Calculations on the (0001) surface of Nb4InC2As in P-6m2 with DFT-r2SCAN yield a F adsorption energy (r2SCAN) of -2.133 eV. With r2SCAN+rVV10, we obtain for In₄As₃Te in I-42m a modulus of elasticity in shear of 9 GPa and a Young's modulus of 26 GPa. With r2SCAN with spin-orbit coupling, we obtain for YAsTe in Pnma a signed inversion gap at the r2SCAN level (positive if normal, negative if inverted) of 0.35 eV. Calculations on the (101) surface of Sc2Au2Sn in P4/mbm with DFT-r2SCAN yield a surface energy per unit area of 1.3 J/m2. Calculations on Ca4S3 in R-3m with vdW-DF3-opt2 yield a monolayer ionization potential of 3.84 eV, a work function difference ΔΦ between the two faces of a free-standing layer of 0.00 eV, a calculated band gap increase from bulk to freestanding monolayer of 0.00 eV, an areal magnetization of an isolated monolayer of 0 μB per nm² and an exfoliation energy (E_exf) of 89.8 meV/Å^2. Calculations on Cd₄OS₃ in Pmn2₁ with HSE06+D3 yield a ΔEf of -0.8 eV atom⁻¹. Calculations on CaF₂ in Pnma with DFT-HSE06 yield a calculated VBM–CBM gap of 10.0 eV. Experimentally, CaF2 (Fm-3m) has a band gap of 12.0 eV. With DFT-HSE06, we obtain for Ba₄In₆O₁₃ in Iba2 a calculated VBM–CBM gap of 1.6 eV. With DFT-r2SCAN, we obtain for Ag₂HgGeTeSe₃ in P1 a r2SCAN-calculated ε_inf of 10.49. Calculations on a (011)-oriented Sr₃(BO₃)₂ surface in Pnnm with DFT-r2SCAN yield a surface energy per unit area of 0.7 J/m2. With DFT-r2SCAN, we obtain for Pt₂ZnAl in I4/mmm (treated as non-magnetic) a ρ_calc of 14.11 g/cm3, an energy of cohesion of 4.94 eV atom⁻¹ and a total DOS at the Fermi energy of 0.204 per eV per atom. With DFT-PBEsol, we obtain for ThB₁₂ in Fm-3m an atomic volume of 8 Å3/atom. With DFT-HSE06, we obtain for NaLaMgWO6 in C2/m a calculated VBM–CBM gap of 4.7 eV. Calculations on a (021)-oriented Sc₃Ga₂Ge₃ surface in Cmcm with DFT-r2SCAN yield a work function Φ of 4.0 eV. Calculations on a (10-10)-oriented NiPdSi surface in P-62m (treated as non-magnetic) with DFT-r2SCAN yield a work function Φ of 4.7 eV. With r2SCAN+rVV10, we obtain for PbMg₈Zn₃Te₁₂ in P1 a magnetic moment per atom of 0.0 Bohr magnetons per atom. Calculations on Y₂OBr₂ in R-3m with vdW-DF3-opt2 yield a ρ_calc of 5.37 g/cm3, an energy above the convex hull of competing phases of 134 meV/atom and a total DOS at the Fermi energy of 0.10 per eV per atom. Calculations on Tl₈Ti₈W₇SeO₄₀F₈ in C2 with r2SCANh yield a magnetic moment per atom of 0.0 Bohr magnetons per atom. With DFT-r2SCAN, we obtain for Pd₃AgBe₂ in P4/mmm a magnetic moment per atom of 0.0 Bohr magnetons per atom. Calculations on a (10-12)-oriented LaAu₂ surface in P6/mmm with DFT-r2SCAN yield a work function Φ of 3.3 eV. Calculations on NaSn4Se5 in I4/m with r2SCAN+rVV10 yield a modulus of elasticity in shear of 24 GPa and a Young's modulus of 62 GPa. With DFT-r2SCAN, we obtain for MoIr₂ in Cmcm a root-mean-square Fermi speed ⟨v_F²⟩^(1/2) of 4.69 10⁵ m/s, a plasma frequency along the a axis of 2.92 eV, a plasma frequency for light polarized along b of 4.04 eV and a ħω_p,c of 6.43 eV. With DFT-r2SCAN, we obtain for La₃₁Zr in Pm-3m a ρ_calc of 6.27 g/cm3 and an energy of cohesion of 3.96 eV atom⁻¹. With r2SCAN+rVV10, we obtain for Pb₄Bi₂Se₇ in R-3m a magnetic moment per atom of 0.0 Bohr magnetons per atom.